First-principles data

Q: What does DFT (LDA) give for the (11-20) surface of ScGaN2 (P3m1) (8.5 Å film)?
A: The electron affinity is 2.9 eV.

Task: estimate the r2SCAN+D3(BJ) result for Pt3S2Se4 (P3m1).
Answer: lattice constant a 3.670 Å and lattice constant c 15.53 Å

Q: What does DFT-PBEsol give for the (001) surface of CoPdGeSi (P21) (4.7 Å film)?
A: The work function is 4.7 eV.

As measured, SnO2 (rutile, P42/mnm) has an ionisation energy of 8.5 eV.
Task: estimate the DFT (r2SCAN) result for the (001) facet of rutile tin dioxide (#136) (film 6.4 angstroms in thickness).
Answer: ionization potential 7.2 eV

Experiment gives Nb3Ir (Pm-3n) a volume of 16.89 Å³/atom (diffraction).
Task: estimate the PET-OMat-S (machine-learned potential) result for Nb<sub>3</sub>Ir (#223).
Answer: volume 17 Å³ per atom

Task: estimate the PBE+D3(BJ) result for a substitutional P impurity at the Se site (next to 3 W) in WMoSe<sub>2</sub>Te<sub>2</sub> (#44) (x_P = 12.5%).
Answer: lattice constant a 3.395 Å, lattice constant b 26.35 Å, lattice constant c 5.841 Å, mean distance from the doped site to its 3 nearest neighbours 2.410 Å and change in volume per atom -1.334 %

Q: What does DFT (LDA) give for a substitutional Cl impurity at the S site (site 5 of 6) in Mo<sub>4</sub>S<sub>6</sub>SeTe (#156) (1 of 18 replaced) (remark: doubtful)?
A: The net spin moment of the cell is 0.039 μB and the largest spin moment on one atom is 0.010 μB.

Task: estimate the PET-MAD-S 1.6 (machine-learned potential) result for a neutral Al vacancy in Cu<sub>2</sub>GaAlSe<sub>4</sub> (#82) (40-atom cell, chemical potentials of the pure elements).
Answer: formation energy 3.2 eV

Q: What does DFT-PBEsol give for a neutral Pb-on-Si antisite in a sheet of Pb3SiC2 (24-atom cell)?
A: The height between the outermost atoms is 9.665 Å, the mean outward shift of the defect site's first shell of neighbours is 0.167 Å and the largest shift of a host atom is 0.714 Å.

Task: estimate the MACE-MPA-0+D3(BJ) (machine-learned potential) result for Ca<sub>2</sub>TiSnO<sub>6</sub> (#123).
Answer: shear modulus (Hill average) 96.94 GPa, Young's modulus (Hill average) 246.1 GPa, elastic constant C11 304.1 GPa, elastic constant C12 134.4 GPa, elastic constant C13 98.12 GPa and elastic constant C33 329.3 GPa

Q: What does DFT (r2SCAN) give for the (110) facet of silicon diselenide (#122) (film 10.6 angstroms in thickness)?
A: The electron affinity is 4.2 eV.

Task: estimate the PET-OMat-S (machine-learned potential) result for a neutral Si vacancy (next to 1 Mo, 5 Si and 4 W) in W2MoSi6 (Fmmm) (27-atom cell, from the pure elements).
Answer: formation energy 2.3 eV

Task: estimate the DFT (LDA) result for neutral antisite Ta on the Nb sublattice (site 1 of 2) in Ti<sub>4</sub>TaNb<sub>2</sub>Al<sub>9</sub> (#47) (32-atom cell, chemical potentials of the pure elements).
Answer: formation energy 0.1 eV

Task: estimate the DFT-PBEsol result for the (0001) facet of ZnAg<sub>3</sub> (#194) (film 4.6 angstroms in thickness) (remark: doubtful).
Answer: work function 4.5 eV

Q: What does DFT (r2SCAN) give for a substitutional Au impurity at the Ru site (site 2 of 6) in Ru<sub>2</sub>IrCo (#156) (x_Au = 16.7%)?
A: The density of states within about 0.4 eV of the Fermi level is 0.987 states/eV per atom, the spin polarisation near the Fermi level is -8.69 %, the net spin moment of the cell is 6.744 μB and the largest spin moment on one atom is 2.095 μB.

Q: What does DFT-PBE give for a substitutional Au impurity at the Cu site in MoIrCuAl<sub>6</sub> (#8) (1 of 4 replaced) (remark: doubtful: it includes the strain energy of another functional's geometry)?
A: The substitution energy is -0.8 eV.

Task: estimate the AM05 result for In<sub>6</sub>As<sub>3</sub>SbP<sub>2</sub> (#157) (remark: doubtful: it includes the strain energy of another functional's geometry).
Answer: formation energy -0.2 eV per atom

Q: What does PW91 give for Zn<sub>4</sub>SnGeSi<sub>2</sub>N<sub>8</sub> (#1)?
A: The mean electron effective mass is 0.22 electron masses.

Task: estimate the DFT-PBE result for the (010) facet of ordered AlAs<sub>0.5</sub>P<sub>0.5</sub> (#26) (film 6.8 angstroms in thickness) (remark: doubtful: it includes the strain energy of another functional's geometry).
Answer: surface energy 0.6 J/m²

Q: What does rev-vdW-DF2 give for a 2D slab of NiTiO<sub>2</sub>Br<sub>2</sub> (#25) (2L) (remark: doubtful)?
A: The work function is 6.2 eV.

Task: estimate the r2SCAN+D3(BJ) result for a neutral S vacancy (site 4 of 4) in WMoS2Se2 (P3m1) (36-atom cell).
Answer: calculated gap between filled and empty levels 0.046 eV

Q: What does PET-OMat-S (machine-learned potential) give for a substitutional Cl impurity at the C site in Hf<sub>2</sub>TiCN<sub>2</sub> (#156) (1 of 4 replaced)?
A: The substitution energy is 2.0 eV.

Task: estimate the DFT-PBE result for the (11-20) facet of HgInAlO<sub>4</sub> (#160) (film 8.4 angstroms in thickness).
Answer: electron affinity 5.1 eV

When SnO (P4/nmm) is measured, the electron affinity is 3.8 eV (printed film about 4 nm thick, UPS).
Task: estimate the vdW-DF-cx result for a sheet of alpha-SnO (P4/nmm) (1 layer).
Answer: electron affinity 2.2 eV